First-principles data

cubic CsRbZrCl<sub>6</sub> (#216) (-0.8% uniaxial strain along [110]) was studied in GGA-PBE, where its volume equals 33.0 Å³ per atom.
SbSe (Fm-3m) was studied in PET-MAD-S 1.6 (machine-learned potential), where its volume equals 26.4 Å³ per atom.
Within r2SCAN+D3(BJ), a sheet of Ga2TeSe (remark: doubtful) is found to have an ionization potential of 5.62 eV.
Mg2Zn3S5 (R3m) (+1.5% biaxial strain in the (0001) plane) was studied in GGA-PBEsol, where its calculated band gap equals 2.22 eV.
orthorhombic CoPtNi<sub>2</sub> (#65) was studied in WC, where its net magnetic moment equals 0.85 μB per atom.
Within GGA-PBEsol, tetragonal BaSr<sub>2</sub>Nb<sub>3</sub>O<sub>9</sub> (#123) (-0.75% biaxial strain in the (001) plane) is found to have a lattice constant a of 4.010 Å, a lattice constant c of 12.17 Å, a density of 6.238 g/cm³, a mean distance to the nearest neighbour of 2.172 Å, a shortest distance from Sr to its first shell of neighbours of 2.811 Å and a longest distance from Sr to its first shell of neighbours of 2.845 Å.
1T-SnSe<sub>2</sub> (-1% biaxial strain in the (0001) plane) was studied in LDA, where its energy relative to the unstrained cell equals 1.841 meV/atom and its mean in-plane stress, positive in tension equals -1.223 GPa.
orthorhombic ordered Ge<sub>0.5</sub>Si<sub>0.5</sub>O<sub>2</sub> (#65) was studied in LDA, where its lowest optical phonon at the zone centre (negative if imaginary) equals 181.3 cm⁻¹, its mean electronic relative permittivity equals 3.842 and its long-wavelength refractive index (mean over directions) equals 1.960.
trigonal ordered AlSe<sub>0.875</sub>S<sub>0.125</sub> (#156) was studied in optB86b-vdW, where its calculated band gap equals 1.19 eV.
Within GGA-PBEsol, rhombohedral Li<sub>9</sub>P<sub>2</sub>N (#166) is found to have a lowest optical phonon at the zone centre (negative if imaginary) of -88.11 cm⁻¹, a mean electronic relative permittivity of 5.721 and a long-wavelength refractive index (mean over directions) of 2.392.
Within r²SCAN, La2ScAlO6 (C2/m) (+1.5% biaxial strain in the (100) plane) is found to have a volume of 12.3 Å³ per atom.
InBP2 (P3m1) was studied in PET-OMAD-S (machine-learned potential), where its lowest optical phonon at the zone centre (negative if imaginary) equals 94.91 cm⁻¹.
Within SevenNet-l3i5 (machine-learned potential), cubic NbMo (#221) is found to have a volume of 17.1 Å³ per atom.
orthorhombic WTiS<sub>4</sub> (#74) (at 20 GPa) was studied in r²SCAN, where its lattice constant a equals 6.264 Å, its lattice constant b equals 6.539 Å, its lattice constant c equals 9.002 Å, its density equals 6.484 g/cm³, its mean distance to the nearest neighbour equals 2.348 Å and its shortest distance from S to its first shell of neighbours equals 2.347 Å.
Within SevenNet-l3i5 (machine-learned potential), tetragonal AgCuCl<sub>2</sub> (#123) is found to have an elastic constant C44 of 8.31 GPa, a Poisson's ratio (Hill average) of 0.436, a longitudinal speed of sound in a polycrystal of 3.469 km/s, a transverse speed of sound in a polycrystal of 1.171 km/s and an elastic Debye temperature of 146.4 K.
ZrPdSi2 (Pmn21) (on the lattice of ZrNiSi2) was studied in GGA-PBEsol, where its mean distance to the nearest neighbour equals 2.482 Å and its mean distance from the Pd site to its 7 nearest neighbours equals 2.496 Å.
Within GGA-PBE, trigonal ordered MnZn<sub>0.5</sub>Hg<sub>0.5</sub>Sb<sub>2</sub> (#164) (remark: not the ground state) is found to have a density of states within about 0.4 eV of the Fermi level of 0.564 states/eV per atom, a spin polarisation near the Fermi level of -46.54 % and a largest spin moment on one atom of 2.646 μB.
rhombohedral double perovskite Ba<sub>2</sub>BiTaO<sub>6</sub> was studied in GGA-PBE, where its lattice constant a equals 6.148 Å, its lattice constant c equals 14.85 Å, its density equals 7.796 g/cm³ and its mean distance to the nearest neighbour equals 2.196 Å.
Within GGA-PBEsol, PbFI (P4/nmm) is found to have a calculated smallest direct gap of 1.793 eV.
ordered CsAuBr1.5Cl1.5 (Fmm2, No. 42) (-2.4% biaxial strain in the (100) plane) was studied in GGA-PBE, where its volume equals 34.0 Å³ per atom.
Within GGA-PBE, hexagonal W<sub>5</sub>Ge<sub>3</sub> (#193) (+1% biaxial strain in the (10-10) plane, other dimensions held) is found to have a density of states within about 0.4 eV of the Fermi level of 0.699 states/eV per atom.
cubic LiF (#216) was studied in LDA, where its volume equals 9.3 Å³ per atom. In the lab, LiF (Fm-3m) shows a volume of 8.17 Å³/atom (diffraction).
Within TASK, SeBr4 (P212121) is found to have a calculated smallest direct gap of 2.017 eV.
orthorhombic OsSb<sub>2</sub> (#58) was studied in GGA-PBEsol, where its formation energy equals -0.02 eV per atom. When OsSb2 (Pnnm) is measured, the formation enthalpy is -22.2 kJ/mol (powder, high-temperature direct synthesis calorimetry).